Computed values

crystal  symmetry  case  measured  theory  remark  result
ScZnRhO4  Imma  Pb-for-Rh substitution, on 1 of 4 sublattice sites  -  r2SCAN  -  unit-cell parameter a 6.197 angstrom; lattice parameter b 6.199 angstrom; lattice parameter c 8.598 angstrom; mean distance between the dopant and its 6 nearest neighbours 2.319 angstrom; relative change in mean atomic volume 4.122 %
Mg4CuO5  I4/mmm  -  -  r2SCAN  -  unit-cell parameter a 2.984 angstrom; lattice parameter c 20.88 angstrom; ρ_calc 4.301 g/cm^3; mean NN distance 2.078 angstrom; shortest interatomic contact 2.050 angstrom
CaZnGa3  -  (100) film, with a thickness of about 8 Å  -  PBEsol  -  unit-cell parameter a 4.135 angstrom; lattice parameter b 10.99 angstrom; mean NN distance 2.668 angstrom; vertical height h between the lowest and highest atoms 6.664 angstrom
Ta4W5Mo  P4/mmm  -  -  r2SCAN  -  unit-cell parameter a 3.209 angstrom; lattice parameter c 16.09 angstrom; ρ_calc 17.43 g/cm^3; mean NN distance 2.772 angstrom; shortest interatomic contact 2.747 angstrom
CaN6  Fddd  -  a = 5.954, b = 11.036, c = 11.331 Å (single crystal, single-crystal X-ray diffraction, on the paper's own axes)  HSE06  -  unit-cell parameter a 5.923 angstrom; lattice parameter b 11.09 angstrom; lattice parameter c 11.46 angstrom
double perovskite Ca2OsInO6  -  Al-for-In substitution, on 1 of 4 sublattice sites  -  HSE06  not the ground state  unit-cell parameter a 5.443 angstrom; lattice parameter b 5.609 angstrom; lattice parameter c 9.476 angstrom; mean distance between the dopant and its 6 nearest neighbours 1.982 angstrom; relative change in mean atomic volume -2.733 %
Mg2AuAg  P4/mmm  -  -  r2SCAN  -  unit-cell parameter a 4.627 angstrom; lattice parameter c 3.306 angstrom
Si  P21/m  substitutional C dopant (site 6 of 9), on 1 of 36 sublattice sites  -  r2SCAN  -  unit-cell parameter a 6.553 angstrom; lattice parameter b 3.806 angstrom; lattice parameter c 14.63 angstrom; mean distance between the dopant and its 4 nearest neighbours 2.038 angstrom; relative change in mean atomic volume -3.302 %